Calculated properties

- Ag1 Ga1 Hg2 S2 Se2 [Cm]: DFT (r2SCAN) volume 25.4 Å³/atom
- Hf2 N1 [I4₁/amd], uniaxial strain ∥ [110]: +2.4%: DFT (r2SCAN) volume 15.6 Å³/atom
- Mg3Se2Te [P3m1]: OFR2 volume 27.9 Å³/atom
- Nb3Co4Ge4 [Immm]: DFT-PBEsol volume 13.6 Å³/atom
- In4Ga2Se5S [P3m1], -1.2% uniaxial strain along [1-100]: rev-vdW-DF2 volume 27.4 Å³/atom
- stibivanite (Sb2VO5) [C2/c], no spin: DFT (r2SCAN) volume 14.7 Å³/atom [expt.: Sb2VO5 (C2/c): volume 14.76 Å³/atom (diffraction)]
- MnFe [Cmmm], +2.4% biaxial strain in the (010) plane: DFT-PBEsol (remark: doubtful) volume 10.7 Å³/atom
- La1 O1 S1 [Cmce]: PET-MAD-S 1.6 (machine-learned potential) volume 19.4 Å³/atom [expt.: volume 19.43 Å³/atom (diffraction)]
- Cu2 Ir1 Mo4 Rh1 [P4/mmm], -4.5% isotropic strain within the (001) plane: hybrid DFT (HSE06) volume 13.3 Å³/atom
- As1 C1 Hf2 [P6₃/mmc], +2% isotropic strain within the (0001) plane: DFT (r2SCAN) volume 16.3 Å³/atom
- Mo2 Ta1 Te8 Ti1 [P-6m2]: rev-vdW-DF2 volume 26.1 Å³/atom
- Pt1 Se6 Te2 Zr3 [P3m1], at 4.5 gigapascals: rev-vdW-DF2 volume 23.1 Å³/atom
- Al1 Hf2 Nb1 O8 [I-4m2]: DFT (r2SCAN) volume 12.0 Å³/atom
- Al1 N2 Zr7 [Fm-3m]: hybrid DFT (HSE06) volume 18.3 Å³/atom
- BiSe2 [P-1]: rVV10 volume 30.7 Å³/atom
- Pt1 Ti1 [C2/m]: DFT-PBEsol volume 15.3 Å³/atom [expt.: Pt1 Ti1 (Pm-3m): volume 16.26 Å³/atom (diffraction)]
- Ga1 Nb1 O4 [P-1]: MACE-MPA-0 (machine-learned potential) volume 13.0 Å³/atom [expt.: Ga1 Nb1 O4 (C2): volume 12.59 Å³/atom (diffraction)]
- Ir1 Ta1 [Pm-3m]: SCAN volume 15.8 Å³/atom [expt.: Ir1 Ta1 (Pmma): volume 15.47 Å³/atom (diffraction)]
- Ge1 In2 S4 [I-4m2]: DFT (r2SCAN) volume 21.6 Å³/atom
- InBi4Se7 [P-3m1], +2% biaxial strain in the (0001) plane: r²SCAN+D3(BJ) volume 28.8 Å³/atom
- Na3TaF8 [C2/c], +1% biaxial strain in the (100) plane: PET-OMat-S+D3(BJ) (machine-learned potential) volume 12.6 Å³/atom [expt.: unstrained Na3TaF8 (C2/c): volume 12.28 Å³/atom (153 K, diffraction)]
- TiNAt [Pmmn]: r²SCAN+D3(BJ) volume 21.8 Å³/atom
- Ag2 Co2 Ir3 [Cm]: HSEsol (remark: doubtful: it relaxed to a cell whose proportions differ from the given one's by over 8%) volume 14.4 Å³/atom
- Al1 Ba1 F1 O4 Sr2 [I4/mcm]: DFT (r2SCAN) volume 14.8 Å³/atom